Simulation summary

| compound | symmetry | case | experiment | theory | remark | maximum zone-center phonon frequency (no LO-TO splitting) [cm⁻¹] |
|---|---|---|---|---|---|---|
| PbCd5Te6 | R3 | - | - | HSE06 hybrid DFT | without LO-TO splitting | 147 |
| B1 In3 N3 P1 | P3m1, trigonal | - | - | N12 | without LO-TO splitting | 944 |
| double perovskite strontium aluminum tantalate | - | - | - | DFT (PBEsol) | without LO-TO splitting | 859 |
| Mg4 S1 Se1 Te2 | P3m1, trigonal | - | - | DFT (PBEsol) | without LO-TO splitting | 359 |
| indium antimonide | - | +1.2% [001] uniaxial strain | unstrained InSb (zincblende, F-43m): highest zone-centre phonon = 179.6 cm⁻¹ (300 K, polarized micro-Raman) | r2SCAN meta-GGA | without LO-TO splitting | 173 |
| rocksalt indium phosphide | - | -2.25% [111] uniaxial strain, lateral dimensions fixed | unstrained InP (zinc blende, F-43m): highest zone-centre phonon = 302 cm⁻¹ (confocal micro-Raman) | GFN1-xTB (tight binding) | without LO-TO splitting | 252 |
| LiGeP | R3m | - | - | DFT (PBEsol) | without LO-TO splitting | 367 |
| Bi1 Nb1 Ru1 | F-43m, cubic | - | - | DFT (PBEsol) | without LO-TO splitting | 212 |